How well do first-principles methods describe Pt8Al21 (I41/a)?

Lattice constant a
- calculated, r2SCAN: 12.96 Å
- measured: 12.961 Å (powder X-ray diffraction)

Formation energy
- calculated, r2SCAN: -0.809 eV/atom
- measured: -2088 kJ/mol, or -0.7462 eV/atom (formation enthalpy, quoted from the de Boer and Pretorius compilations)

Lattice constant c
- calculated, r2SCAN: 10.69 Å
- measured: 10.676 Å (powder X-ray diffraction)